With PET-MAD-S 1.6 (machine-learned potential), we obtain for zinc-blende ZnS (F-43m) a direction-averaged lattice contribution to the thermal conductivity at room temperature of 43.66 W/(m K) and a κl,avg (300 K, no isotope scattering) of 50.28 W/(m K). In experiments on ZnS (F-43m), the thermal conductivity is 27 W/(m K) (cubic, single crystal, undoped). With PET-OMAD-S (machine-learned potential), we obtain for InGaAl2O6 (R-3, no. 148) (-1% [0001] uniaxial strain) a direction-averaged lattice contribution to the thermal conductivity at room temperature of 8.703 W/(m K), a phonon thermal conductivity κph in the plane normal to c at room temperature of 9.431 W/(m K), a c-axis κ_lat at room temperature of 7.247 W/(m K) and a κl,avg (300 K, no isotope scattering) of 8.725 W/(m K). With r2SCAN, we obtain for β-cristobalite silicon(IV) oxide (I-42d, no. 122) (remark: doubtful: two programs disagree under PBEsol) a direction-averaged lattice contribution to the thermal conductivity at room temperature of 11.33 W/(m K), a phonon thermal conductivity κph in the plane normal to c at room temperature of 11.60 W/(m K), a c-axis κ_lat at room temperature of 10.79 W/(m K) and a κl,avg (300 K, no isotope scattering) of 11.35 W/(m K). In experiments on SiO2 (amorphous, vitreous silica), the thermal conductivity is 1.4 W/(m K) (298 K). In experiments on SiO2 (low quartz, P3121), the thermal conductivity is 10.4 W/(m K) (single crystal, along c, 298 K). In experiments on SiO2 (α-quartz, P3121), the thermal conductivity is 0.0621 W/(cm K) (single crystal, in the basal plane, 300 K). With PET-OMat-S (machine-learned potential), we obtain for zinc monoselenide (ZnSe) a direction-averaged lattice contribution to the thermal conductivity at room temperature of 15.88 W/(m K) and a κl,avg (300 K, no isotope scattering) of 16.73 W/(m K). Measurements on it find a thermal conductivity of 18 W/(m K) (300 K, CVD material). With PET-OMat-S (machine-learned potential), we obtain for wurtzite BeTe (P63mc) a direction-averaged lattice contribution to the thermal conductivity at room temperature of 61.33 W/(m K), a phonon thermal conductivity κph in the plane normal to c at room temperature of 62.44 W/(m K), a c-axis κ_lat at room temperature of 59.10 W/(m K) and a κl,avg (300 K, no isotope scattering) of 118.1 W/(m K). With PBEsol, we obtain for GaAl2N3 (Immm, no. 71) (remark: doubtful: two programs disagree under PBEsol) a direction-averaged lattice contribution to the thermal conductivity at room temperature of 24.75 W/(m K) and a κl,avg (300 K, no isotope scattering) of 24.91 W/(m K). With PET-OMAD-S+D3(BJ) (machine-learned potential), we obtain for hexagonal LiO (P63/mmc) (-0.5% uniaxial strain along [11-20]) a direction-averaged lattice contribution to the thermal conductivity at room temperature of 8.661 W/(m K), a phonon thermal conductivity κph in the plane normal to c at room temperature of 9.267 W/(m K), a c-axis κ_lat at room temperature of 7.450 W/(m K) and a κl,avg (300 K, no isotope scattering) of 8.762 W/(m K). With PET-MAD-S 1.6+D3(BJ) (machine-learned potential), we obtain for beryllium monoxide (BeO) (I4/m, no. 87) (+3% (001) biaxial strain) a direction-averaged lattice contribution to the thermal conductivity at room temperature of 76.38 W/(m K), a phonon thermal conductivity κph in the plane normal to c at room temperature of 61.72 W/(m K), a c-axis κ_lat at room temperature of 105.7 W/(m K) and a κl,avg (300 K, no isotope scattering) of 76.57 W/(m K). In experiments on unstrained BeO (P63mc), the thermal conductivity is 370 W/(m K) (300 K) and the thermal conductivity is 2.5 W/(cm K) (approximate). In experiments on unstrained BeO (bromellite, P63mc), the thermal conductivity is 370 W/(m K) (in the basal plane). With PET-OMat-S (machine-learned potential), we obtain for zincblende magnesium selenide (F-43m, no. 216) a direction-averaged lattice contribution to the thermal conductivity at room temperature of 20.66 W/(m K) and a κl,avg (300 K, no isotope scattering) of 22.19 W/(m K). Calculations on InAl3N4 (P3m1) (+3% uniaxial strain along [0001]) with PET-MAD-S 1.6 (machine-learned potential) yield a direction-averaged lattice contribution to the thermal conductivity at room temperature of 90.63 W/(m K), a phonon thermal conductivity κph in the plane normal to c at room temperature of 115.9 W/(m K), a c-axis κ_lat at room temperature of 40.13 W/(m K) and a κl,avg (300 K, no isotope scattering) of 91.14 W/(m K). With PET-OMat-S (machine-learned potential), we obtain for cadmium germanium diphosphide (CdGeP2) (P-4m2, no. 115) a direction-averaged lattice contribution to the thermal conductivity at room temperature of 15.21 W/(m K), a phonon thermal conductivity κph in the plane normal to c at room temperature of 17.13 W/(m K), a c-axis κ_lat at room temperature of 11.38 W/(m K) and a κl,avg (300 K, no isotope scattering) of 16.59 W/(m K). Experimentally, CdGeP2 (I-42d) has a thermal conductivity of 11 W/(m K) (300 K), a thermal conductivity of 11 W/(m K) (298 K) and a thermal conductivity of 0.11 W/(cm K) (polycrystal, 298.2 K, n-type, stoichiometric). Calculations on 6H-carborundum (P63mc, no. 186) (at 5 GPa) with PET-OMat-S (machine-learned potential) yield a direction-averaged lattice contribution to the thermal conductivity at room temperature of 374.9 W/(m K), a phonon thermal conductivity κph in the plane normal to c at room temperature of 416.1 W/(m K), a c-axis κ_lat at room temperature of 292.3 W/(m K) and a κl,avg (300 K, no isotope scattering) of 423.8 W/(m K). Measurements on SiC (6H, P63mc) find a thermal conductivity of 4.9 W/(cm K), or 490 W/(m K) (293 K, doping 1e17 cm-3). Measurements on SiC (6H, P63mc) at ambient pressure find a thermal conductivity of 4.9 W/(cm K) (in the basal plane, 298 K) and a thermal conductivity of 273 W/(m K) (single crystal, along c, 300 K, semi-insulating). With r2SCAN, we obtain for wurtzite gallium monoarsenide a direction-averaged lattice contribution to the thermal conductivity at room temperature of 39.26 W/(m K), a phonon thermal conductivity κph in the plane normal to c at room temperature of 39.07 W/(m K) and a κl,avg (300 K, no isotope scattering) of 40.19 W/(m K). As measured, GaAs (F-43m) has a thermal conductivity of 0.46 W/(cm K) (high resistivity) and a thermal conductivity of 46 W/(m K) (typical value). Calculations on MgGa2SiN4 (I-42m, no. 121) with PET-MAD-S 1.6 (machine-learned potential) yield a direction-averaged lattice contribution to the thermal conductivity at room temperature of 81.63 W/(m K), a phonon thermal conductivity κph in the plane normal to c at room temperature of 84.58 W/(m K), a c-axis κ_lat at room temperature of 75.71 W/(m K) and a κl,avg (300 K, no isotope scattering) of 87.54 W/(m K). With PET-OMat-S+D3(BJ) (machine-learned potential), we obtain for Mg3ZnO4 (Pmmm) a direction-averaged lattice contribution to the thermal conductivity at room temperature of 19.30 W/(m K) and a κl,avg (300 K, no isotope scattering) of 20.00 W/(m K). With PET-MAD-S 1.6 (machine-learned potential), we obtain for B2PAs (P-4m2, no. 115) a direction-averaged lattice contribution to the thermal conductivity at room temperature of 362.1 W/(m K), a phonon thermal conductivity κph in the plane normal to c at room temperature of 388.6 W/(m K), a c-axis κ_lat at room temperature of 309.1 W/(m K) and a κl,avg (300 K, no isotope scattering) of 381.8 W/(m K). With r2SCAN, we obtain for BeCd3Se4 (P-43m, no. 215) a direction-averaged lattice contribution to the thermal conductivity at room temperature of 5.745 W/(m K) and a κl,avg (300 K, no isotope scattering) of 5.929 W/(m K). With PET-MAD-S 1.6 (machine-learned potential), we obtain for lanthanum yttriate (LaYO3) (P-3m1, no. 164) (-1% [0001] uniaxial strain) a direction-averaged lattice contribution to the thermal conductivity at room temperature of 2.384 W/(m K), a phonon thermal conductivity κph in the plane normal to c at room temperature of 2.591 W/(m K), a c-axis κ_lat at room temperature of 1.971 W/(m K) and a κl,avg (300 K, no isotope scattering) of 2.385 W/(m K). With PET-OMat-S+D3(BJ) (machine-learned potential), we obtain for MgZn3S3Se (R3m, no. 160) a direction-averaged lattice contribution to the thermal conductivity at room temperature of 14.28 W/(m K), a phonon thermal conductivity κph in the plane normal to c at room temperature of 14.00 W/(m K), a c-axis κ_lat at room temperature of 14.83 W/(m K) and a κl,avg (300 K, no isotope scattering) of 14.86 W/(m K). Calculations on CaBaSe2 (R-3m, no. 166) with PET-OMat-S+D3(BJ) (machine-learned potential) yield a direction-averaged lattice contribution to the thermal conductivity at room temperature of 4.672 W/(m K), a phonon thermal conductivity κph in the plane normal to c at room temperature of 4.633 W/(m K), a c-axis κ_lat at room temperature of 4.749 W/(m K) and a κl,avg (300 K, no isotope scattering) of 4.820 W/(m K). With PET-OMAD-S (machine-learned potential), we obtain for Mg2ZnN2 (I4/mmm, no. 139) (-2% [100] uniaxial strain) a direction-averaged lattice contribution to the thermal conductivity at room temperature of 14.82 W/(m K), a phonon thermal conductivity κph in the plane normal to c at room temperature of 14.95 W/(m K), a c-axis κ_lat at room temperature of 14.57 W/(m K) and a κl,avg (300 K, no isotope scattering) of 15.75 W/(m K). Calculations on MgCdSSe (P3m1) (at 1.5 GPa) with PET-OMAD-S (machine-learned potential) yield a direction-averaged lattice contribution to the thermal conductivity at room temperature of 6.533 W/(m K), a phonon thermal conductivity κph in the plane normal to c at room temperature of 6.843 W/(m K), a c-axis κ_lat at room temperature of 5.914 W/(m K) and a κl,avg (300 K, no isotope scattering) of 6.695 W/(m K). Calculations on B4P3Sb (Amm2) (-0.75% uniaxial strain along [001]) with PET-MAD-S 1.6 (machine-learned potential) yield a direction-averaged lattice contribution to the thermal conductivity at room temperature of 171.6 W/(m K) and a κl,avg (300 K, no isotope scattering) of 194.9 W/(m K). With PET-OMat-S (machine-learned potential), we obtain for wurtzite cadmium monosulfide (P63mc, no. 186) (-1% [0001] uniaxial strain) a direction-averaged lattice contribution to the thermal conductivity at room temperature of 15.54 W/(m K), a phonon thermal conductivity κph in the plane normal to c at room temperature of 15.11 W/(m K), a c-axis κ_lat at room temperature of 16.39 W/(m K) and a κl,avg (300 K, no isotope scattering) of 16.28 W/(m K). When unstrained CdS (P63mc) is measured, the thermal conductivity is 20 W/(m K) (300 K, approximate) and the thermal conductivity is 20 W/(m K) (along c, 300 K). When unstrained CdS (greenockite, P63mc) is measured, the thermal conductivity is 14 W/(m K) (in the basal plane).